PBE0 predicts that Ga3P2As in I-4m2 (on the lattice of In3P2As) has a calculated smallest direct gap of 0.897 eV.
LDA predicts that TaLi2OF5 in P31 (remark: doubtful: it includes the strain energy of another functional's geometry) has a formation energy of -3.27 eV per atom.
PET-OMat-S (machine-learned potential) gives a sheet of HfZrSn2Se8 (+1.2% uniaxial strain along a shortest lattice vector) an energy relative to the unstrained cell of 1.128 meV/atom and a uniaxial stress, positive in tension of 0.671 N/m.
PBE0@PBE predicts that indium aluminum antimonide (InAlSb2) in R3m (-1% uniaxial strain along [0001]) has a calculated band gap of 1.46 eV.
PBEsol predicts that Na3As-type sodium antimonide (+3% uniaxial strain along [1-100], other dimensions held) has an energy relative to the unstrained cell of 2.201 meV/atom and a uniaxial stress, positive in tension of 1.150 GPa.
vdW-DF-C09 gives Ni3Ag4 in I4/mmm (on the lattice of Ni3Cu4) a magnetic moment of 0.09 μB per atom.
WC predicts that Cs3Sb in P63/mmc has a volume of 46.9 Å³ per atom.
PBE predicts that ScGa2AlO6 in R3 (R3 order with 23% unlike pairs) has an energy relative to the R3 order with 46% unlike pairs of -3.223 meV/atom.
GFN1-xTB (tight binding) gives tungsten molybdenum selenide (WMoSe4) in Pmma (-1% biaxial strain in the (100) plane) an energy relative to the unstrained cell of 2.109 meV/atom and a mean in-plane stress, positive in tension of -1.795 GPa.
PET-MAD-S 1.6+D3(BJ) (machine-learned potential) predicts that CsCl-type rubidium iodide (+2% biaxial strain in the (001) plane, other dimensions held) has an energy relative to the unstrained cell of 3.714 meV/atom and a mean in-plane stress, positive in tension of 0.690 GPa.
r²SCAN predicts that zirconium niobium molybdenum nitride (ZrNb2MoN4) in Cm has a lattice constant a of 12.60 Å, a lattice constant b of 2.994 Å, a lattice constant c of 5.095 Å, a density of 8.068 g/cm³, a mean distance to the nearest neighbour of 2.209 Å and a β of the conventional cell of 113.3 °.
PBEsol predicts that Ni3PdGe2Si2 in Pm has a lattice constant a of 5.353 Å, a lattice constant b of 3.402 Å, a lattice constant c of 5.800 Å, a density of 7.609 g/cm³, a mean distance to the nearest neighbour of 2.330 Å and a β of the conventional cell of 90.44 °.
PET-OMAD-S (machine-learned potential) predicts that ZrSi3CGe3 in Pmm2 has a formation energy of 0.07 eV per atom.
optB88-vdW predicts that delafossite RhCuO2 (+1.6% uniaxial strain along [1-100]) (remark: doubtful) has an electron effective mass of 0.57 electron masses.
r²SCAN gives Au2Sn in P63/mmc a density of states within about 0.2 eV of the Fermi level of 0.332 states/eV per atom.
PBEsol predicts that lanthanum mercury lead silicide (La2HgPbSi2) in Imm2 (-0.75% uniaxial strain along [100]) has a density of states within about 0.2 eV of the Fermi level of 0.389 states/eV per atom, an energy relative to the unstrained cell of 0.394 meV/atom and a uniaxial stress, positive in tension of -0.606 GPa.
LDA predicts that β-gallium selenide has a lowest optical phonon at the zone centre (negative if imaginary) of 11.73 cm⁻¹.
Experimentally, unstrained LaNi5 (P6/mmm) has a band gap of 0 eV (a metal, no gap). PBEsol predicts that CaCu5-type lanthanum pentanickel in P6/mmm (+1% biaxial strain in the (0001) plane) has a calculated band gap of 0.00 eV.
PBE predicts that lanthanum tungsten oxide (La2WO6) in I-42m (+2% biaxial strain in the (001) plane, other dimensions held) has a calculated smallest direct gap of 4.181 eV.
PBEsol gives K2CdZnP2 in P-6m2 a shear modulus (Hill average) of 23.95 GPa, a Young's modulus (Hill average) of 58.87 GPa, an elastic constant C11 of 108.1 GPa, an elastic constant C12 of 39.91 GPa and an elastic constant C13 of 10.48 GPa.
PBE gives VWS3Se in P3m1 a density of states within about 0.2 eV of the Fermi level of 0.343 states/eV per atom, a spin polarisation near the Fermi level of -45.07 % and a largest spin moment on one atom of 0.725 μB.
PET-OMAD-S+D3(BJ) (machine-learned potential) predicts that Sb2SeTe2 in C2/m has a lowest optical phonon at the zone centre (negative if imaginary) of 32.19 cm⁻¹.
PET-OMAD-S (machine-learned potential) predicts that hafnium zirconium ruthenium nitride (Hf3Zr3RuN7) in I4mm has a bulk modulus of 251 GPa.
PBE gives Pb2TiRuO6 in P4/mmm a volume of 12.6 Å³ per atom.